crystal & space group & case & theory & remark & result & experiment \\
\hline
HfSiC2 & Cm, No. 8 & - & DFT (LDA) & - & formation energy per atom -0.28 eV atom⁻¹ & - \\
MnCoNi & P3m1 & -3% biaxial strain in the (0001) plane & MACE-MPA-0 (machine-learned potential) & - & strain energy per atom 24.33 meV/atom; average of the two in-plane principal stresses (tension taken as positive) -13.40 GPa & - \\
PbScSe2I & I-4m2, No. 119 & - & DFT (LDA) & - & average volume per atom 33.0 Å³/atom & - \\
stishovite (SiO2) & P42/mnm & - & DFT (PBEsol) & doubtful & total energy with respect to the Ima2 structure 56.30 meV/atom & - \\
InGaS3 & R3c & -3% biaxial strain in the (0001) plane & PBE0 & - & theoretical band gap 2.07 eV & unstrained InGaS3 (P61): band gap = 2.73 eV (imaging spectroscopic ellipsometry) \\
In3Al3N4Sb2 & P3m1 & - & DFT (r2SCAN) & - & electronic density of states near the Fermi level (within about 0.4 eV) 0.178 states/eV per atom & - \\
CoAg5O4 & Pmn21, No. 31 & - & DFT (r2SCAN) & - & net magnetic moment μ 0.00 μ_B/atom & - \\
LuSc3N & Pm-3m, No. 221 & - & DFT (r2SCAN) & - & average volume per atom 19.7 Å³/atom & - \\
AlGaO3 & R3m, No. 160 & - & PBE+D4 & - & conduction-band effective mass 0.32 m_0 & - \\
platinum(IV) sulfide & - & 2D sheet & DFT (LDA) & - & theoretical lowest direct bandgap 1.906 eV & - \\
Ti2NbTa3C6 & Pm, No. 6 & - & SevenNet-l3i5 (machine-learned potential) & - & VRH shear modulus G 174.4 GPa; Hill-averaged Young's modulus 437.0 GPa & - \\
MoWTi2Si4 & Pm, No. 6 & biaxial ε_∥ = +1%, (001) plane & SCAN & - & electronic density of states near the Fermi level (within about 0.2 eV) 0.418 states/eV per atom & - \\
titanium monosilicide & Cmmm, No. 65 & +4.5% equibiaxial strain in (001), other strain components zero & DFT (r2SCAN) & without LO-TO splitting & highest phonon wavenumber at q = 0 (without LO–TO splitting) 320 cm^-1 & - \\
B2 CoGa & Pm-3m & - & DFT (PBE) & - & electronic density of states near the Fermi level (within about 0.2 eV) 0.631 states/eV per atom; average band velocity magnitude at E_F 2.652 10⁵ m/s; Drude plasma energy ħω_p averaged over directions 4.072 eV; mean ρ_0 × λ over crystal directions 14.36 10⁻¹⁶ Ω m² & - \\
Zn2HgMgS4 & P3m1, No. 156 & - & HSE06@PBE & - & theoretical lowest direct bandgap 1.894 eV & - \\
TaBiF8 & Cmmm, No. 65 & - & HSE06@PBE & - & theoretical lowest direct bandgap 5.047 eV & - \\